First-principles data

Na2CoSnO4 in C2/m, -2% biaxial strain in the (001) plane by r²SCAN (remark: doubtful) → electron effective mass 0.76 m_e
Ga₃Al₃P₅Sb in P3m1 by PET-OMat-S (machine-learned potential) → formation energy per atom -0.40 eV atom⁻¹
CaTiO₃ in R3m by rigid-ion Morse (force field) (remark: doubtful) → V/N 11.4 A^3/atom [measured: CaTiO3 (Pnma): volume = 11.17 Å³/atom (298 K, diffraction)]
Mg₄ReGa in F4̄3m by LDA → density of electronic states g(E) within roughly 0.2 eV on either side of the Fermi level 0.949 states/eV per atom